In the lab, Co2FeSi (Fm-3m) shows an ordered moment of 2.6 μB (L2_1 full Heusler, for Fe, 300 K, XMCD at L2) and a saturation magnetisation of 1.508 T (L21). At the r²SCAN level, Heusler Co₂FeSi shows a maximum on-site magnetic moment of 3.10 μB, a magnetisation μ0M of 1.59 T and an absolute value of the spin polarization at EF of 70 %.
According to r²SCAN, KReO3 (space group Pm-3m) has a maximum on-site magnetic moment of 0.20 μB, a magnetisation μ0M of 0.00 T, an absolute value of the spin polarization at EF of 0.0 % and an E(lowest non-FM order) − E(FM) of -1 meV per magnetic atom.
At the r²SCAN level, cubic ScMnFe₄ (space group F4̄3m) shows a maximum on-site magnetic moment of 3.84 μB, a magnetisation μ0M of 1.80 T, an absolute value of the spin polarization at EF of 74 % and an E(lowest non-FM order) − E(FM) of 36.5 meV per magnetic atom.
According to r²SCAN, tetragonal FeRh₃ (space group I4/mmm) has a maximum on-site magnetic moment of 3.33 μB, a magnetisation μ0M of 0.00 T, an absolute value of the spin polarization at EF of 0.0 % and an E(lowest non-FM order) − E(FM) of -37 meV per magnetic atom.